GGA-PBEsol gives OsY (space group P63/mmc) a stiffness matrix element C13 of 77.12 GPa, a stiffness matrix element C33 of 360.1 GPa, a stiffness matrix element C44 of 35.22 GPa, an isotropically averaged Drude plasma energy of 5.463 eV, a basal-plane Drude plasma energy ħω_p of 2.619 eV and an intraband plasma energy for polarisation parallel to the c axis of 8.707 eV.
In the lab, TaS2 (Fmm2) shows a volume of 35.06 Å³/atom (diffraction). rev-vdW-DF2 predicts that 3R-tantalum disulphide (space group R3m) has a volume of 19 Å3/atom.
Measurements on unstrained HfSe3 (ZrSe3 type, P21/m) find an optical gap of 1.02 eV (diffuse reflectance spectroscopy). HSE06+D3(BJ) gives HfSe3 (space group P21/m) (-1.5% biaxial strain in the (001) plane) (remark: doubtful: the result may have an error that comes from the set-up or the analysis) a calculated band gap of 0.2 eV.
GGA-PBEsol gives ordered AlAs0.5Sb0.5 (space group P3m1) an E_f of -0.2 eV atom⁻¹.
GGA-PBEsol gives In4BSb5 (space group Imm2) a lowest optical-branch frequency at the BZ center (negative for an imaginary mode) of 32.23 1/cm.
WC gives VWGe2Si2 (space group Cm) (remark: doubtful: it includes the strain energy of another functional's geometry) an E_f of -0.3 eV atom⁻¹.
PET-MAD-S 1.6 (machine-learned potential) gives CuSrSi (space group P63/mmc) (remark: without LO-TO splitting) a highest Γ-point phonon frequency of 290 1/cm.
r²SCAN gives SnCd2MgO4 (space group R3m) an E_f of -1.4 eV atom⁻¹.